Simulation summary

Crystal	Space group	System	Functional	Remark	Volume [Å³ per atom]	expt.
Al2NAs	P3m1	at 2 GPa	rev-vdW-DF2	-	14.5	-
YTaO4	P-4m2	at 7.5 GPa	PBEsol	-	10.8	YTaO4 (P2/c) at ambient pressure: volume = 12.21 Å³/atom (diffraction)
CsOs2O6	Fd-3m	at 9 GPa	r²SCAN+D3(BJ)+SOC	-	13.7	-
ordered Sc0.5Ga0.5N	Fd-3m	-	SevenNet-l3i5 (machine-learned potential)	-	10.7	-
ordered Ga0.125Al0.875N	Pmm2	under uniaxial strain of +0.5% in the [001] direction	PBEsol	-	10.6	-
GaTaSi2	R3m	at 8 GPa	PBE	-	16.2	-
BaNi2As2	I4/mmm	at 20 GPa	MACE-MPA-0 (machine-learned potential)	-	16.3	-
CsVBr3	P6_3/mmc	+1.5% (10-10) biaxial strain	r²SCAN	not the ground state	33.4	unstrained CsVBr3 (P63/mmc): volume = 31.36 Å³/atom (diffraction)
TiVCu3In3	P4mm	-	SevenNet-0 (machine-learned potential)	doubtful: it relaxed to a cell whose proportions differ from the given one's by over 8%	16.5	-
In2BAlN4	Pm	-	PBEsol	-	11.7	-
IrNiGe	P63/mmc	-	MACE-MPA-0 (machine-learned potential)	-	13.1	-
ordered Cd0.5Zn0.5S	P3m1	+2% (0001) biaxial strain	WC	-	22.4	-
VSi	Fm-3m	-	RPBE	-	14.9	-
Fe2Ni3	P-3m1	-3% (0001) biaxial strain	EAM (force field)	-	10.4	-
ordered W0.75Mo0.25O3	Pmm2	under uniaxial strain of -2.4% in the [010] direction	PET-OMAD-S (machine-learned potential)	-	13.8	-
TiWN2	P-6m2	+1% biaxial strain in the (0001) plane	SevenNet-l3i5 (machine-learned potential)	doubtful: it relaxed to a cell whose proportions differ from the given one's by over 8%	10.0	-
ordered Mo0.5W0.5N	P3m1	-	PET-OMAD-S (machine-learned potential)	-	9.9	-
ordered Sn0.5Ge0.5S	Pm	-	rVV10	-	23.7	-
Sc2InN3	P-3m1	-	LDA	-	11.4	-
Ta3Ge2Si4	C2	-	PBE	-	15.2	-
ordered Si0.5Sn0.5	P6_3mc	+0.5% (0001) biaxial strain	PBE	-	28.1	-
TiNb2MoCo8	P-4m2	-	MACE-MPA-0 (machine-learned potential)	-	12.6	-
α′-Ag3In	Pm-3m	-	LDA	-	17.4	volume = 17.79 Å³/atom (diffraction)
Ti3Mo3C4Si2	P3m1	-0.8% biaxial strain in the (0001) plane	PET-OMAD-S (machine-learned potential)	-	11.6	-
Mn2PtNiSb2	P-62m	-	PET-OMat-S (machine-learned potential)	-	17.6	-
MnNiAl2	P4/mmm	-	PBE	-	12.6	-
PbSn4S5	I4/mmm	under uniaxial strain of +2% in the [110] direction	PBEsol	-	24.4	-
CaGe	Cmcm	-	LDA	-	23.0	-
Nb2Ta2CN3	Cmmm	-	PBEsol	-	10.7	-
PrAu2Al2	P4/nmm	-1.5% (110) biaxial strain	SevenNet-l3i5 (machine-learned potential)	-	20.7	-
Cu2MnSn	Cmcm	-0.75% (100) biaxial strain	PBEsol	-	14.1	unstrained Cu2MnSn (Fm-3m): volume = 14.72 Å³/atom (diffraction)
Sc2GaN3	P-6m2	P3m1 order with 33% unlike pairs	PET-MAD-S 1.6 (machine-learned potential)	-	12.6	-